Computed values

Within WC, vacancy-ordered double perovskite Cs2SnCl6 [Fm-3m] is found to have a volume per atom of 31.2 Å³ per atom. Experiment gives it a volume of 30.97 Å³/atom (diffraction).